β-lithium phosphate by MACE-MPA-0+D3(BJ) (machine-learned potential) => average volume per atom 9.7 Å3/atom; vs experiment: volume = 9.72 Å³/atom (diffraction)
TiZrCN (R3m, rhombohedral), tin atom occupying a titanium lattice site, 25% Sn doping by r2SCAN => cell length a 3.211 angstrom, unit-cell edge length c 15.62 angstrom, average distance from the dopant site to its 6 nearest neighbors 2.264 angstrom, atomic volume change ΔΩ/Ω_0 3.430 %
Ru₂Pt(001) slab (Immm, orthorhombic), 8.3-Å-thick slab by LDA (remark: doubtful: it includes the strain energy of another functional's geometry) => surface energy γ 3.84 J/m^2
MoSSe (Cm, monoclinic), free-standing 2D crystal, 2 monolayers by r2SCAN+D3(BJ) => avg. NN distance r_NN 2.441 angstrom, separation of the outermost nuclei along the surface normal 9.759 angstrom, average layer-to-layer distance 6.376 angstrom
ThAl₂ (Fd3̄m, cubic), nickel atom occupying an aluminum lattice site, 1 in every 16 substituted by r2SCAN+rVV10 => mean density of states in a window of roughly ±0.4 eV centred on E_F 0.767 states/eV per atom
Ga₂Al₂SiO₈ (C2/m, monoclinic), neutral missing oxygen atom (next to 1 Al and 2 Si), 39-site supercell, all Δμ = 0 relative to the elemental phases by MACE-MPA-0 (machine-learned potential) => energy of formation 6.24 eV
Zn₄Se₂TeS (I4̄2m, tetragonal) by LDA => average high-frequency dielectric constant 7.686, zero-frequency electronic refractive index (directional average) 2.772
B3 zinc oxide(110) slab, 9.8-Å-thick slab by PBE => surface energy γ 0.87 J/m^2
Sr₂CrVO₆ (Fm3̄m, cubic), neutral missing strontium atom, 40-site supercell, all Δμ = 0 relative to the elemental phases by PBE (remark: doubtful) => energy of formation 5.70 eV
lithium aluminate (LiAlO₂) (P4₁2₁2, tetragonal), (001) facet, 6.3-Å-thick slab by PBEsol => avg. NN distance r_NN 1.740 angstrom, slab thickness between the outermost nuclei 4.914 angstrom, separation of the closest pair of atoms 1.672 angstrom
WTiO₄(100) slab (Pmma, orthorhombic), 7.9-Å-thick slab by PBEsol => surface energy γ 1.06 J/m^2
Na₂CdSnSe₄ (C2/m, monoclinic) by revPBE (remark: doubtful: the gap is so narrow that the bands may be inverted) => m_e* 0.16 m0
PtPd₃Ni₂Si₃ (Amm2, orthorhombic), neutral missing palladium atom (site 2 of 2), 36 atoms per supercell by PBEsol => mean density of states in a window of roughly ±0.4 eV centred on E_F 0.252 states/eV per atom
Ag₅Cl₃Br₂ (Immm, orthorhombic) by PBEsol => average volume per atom 21.2 Å3/atom
CdHgZn2S4 (P3m1), neutral S vacancy (next to 4 Zn), 32-atom cell, from the pure elements by PET-OMat-S (machine-learned potential) => energy of formation 3.41 eV
Na₂Li₂SeS₃ (P3m1, trigonal) by PBE => formation energy from the elements -0.85 eV/atom
cubic perovskite strontium titanate, bismuth atom occupying a titanium lattice site, 1 in every 8 substituted by PBEsol (remark: doubtful) => M_tot per cell 0.457 μB, largest on-site spin moment 0.113 μB
CsMn₂P₂ (I4/mmm, tetragonal), tellurium atom occupying a phosphorus lattice site, 1 in every 10 substituted by PBE => substitution energy E_sub 0.93 eV
Ge3Sn (P21/m), (010) surface, 8.2 Å film, hydrogen-capped by r2SCAN => ionisation energy 4.82 eV
SiGe(001) slab (Pmma, orthorhombic), 22.0 Å thick hydrogen-passivated film by MS2 => E_vac − E_CBM 3.76 eV
PbSnSe2 (R-3m), Bi substituting for Pb, 1 in 7 by PBE => cell length a 4.334 angstrom, unit-cell edge length c 21.34 angstrom, average distance from the dopant site to its 6 nearest neighbors 3.019 angstrom, atomic volume change ΔΩ/Ω_0 -0.076 %
titanium dioxide (TiO₂), (001) surface slab, ≈9-Å-thick layer by PBE => ionisation energy 6.31 eV
CuSbS2 (Pnma) by PBE+D3(BJ) (remark: doubtful: it includes the strain energy of another functional's geometry) => formation energy from the elements -0.33 eV/atom; vs experiment: formation enthalpy = -126.9 kJ/mol (powder, 298 K, EMF with a Cu+ solid electrolyte)
wurtzite boron phosphide(112̄0) slab, 8.0-Å-thick slab by PBE => avg. NN distance r_NN 1.913 angstrom, slab thickness between the outermost nuclei 6.531 angstrom, separation of the closest pair of atoms 1.865 angstrom
Na₂Zn₂SiSe (P4mm, tetragonal) by PW91 => orientationally averaged effective hole mass (harmonic average) 0.246 m0
MoSiC₂ (P6₃mc, hexagonal) by PET-OMAD-S (machine-learned potential) (remark: without LO-TO splitting) => top zone-centre optical mode 782 cm⁻¹
zinc-blende GaP (F-43m), neutral P vacancy, 32-atom cell by PBEsol => average outward movement of the atoms coordinating the defect site -0.193 angstrom, largest displacement magnitude among host-lattice atoms 0.193 angstrom
B1 chromium nitride(110) slab, 4.3-Å-thick slab by PBEsol (remark: not the ground state) => workfunction 4.64 eV
beta-gallium oxide (C2/m, monoclinic) by LDA => average volume per atom 10.3 Å3/atom; vs experiment: volume = 10.44 Å³/atom (273 K, diffraction)
Ta₃NbO₁₀ (Amm2, orthorhombic), nitrogen atom occupying an oxygen lattice site (site 3 of 6), 1 in every 20 substituted by LDA (remark: doubtful: it includes the strain energy of another functional's geometry) => substitution energy E_sub 4.98 eV
Ge₇Si₅ (Cm, monoclinic), indium atom occupying a germanium lattice site (site 4 of 7), 1 in every 21 substituted by r2SCAN => cell length a 14.69 angstrom, unit-cell edge length b 3.931 angstrom, unit-cell edge length c 9.433 angstrom, average distance from the dopant site to its 4 nearest neighbors 2.536 angstrom, atomic volume change ΔΩ/Ω_0 1.400 %
ZrCuSiAs(100) slab (P4/nmm, tetragonal), 5.5-Å-thick slab by PBE => workfunction 4.56 eV